First-principles data

1. cubic SrF2: an estimate of Ce³⁺'s light (PBEsol ΔSCF and a learned potential's force constants) estimated Stokes shift of Ce³⁺ 0.08 eV, estimated width of each of Ce³⁺'s two emission bands at 300 K 117 meV
2. LaLuO3 (space group R3c, no. 161): an estimate of Ce³⁺'s light (PBEsol ΔSCF and a learned potential's force constants) estimated Stokes shift of Ce³⁺ 0.70 eV, estimated width of each of Ce³⁺'s two emission bands at 300 K 334 meV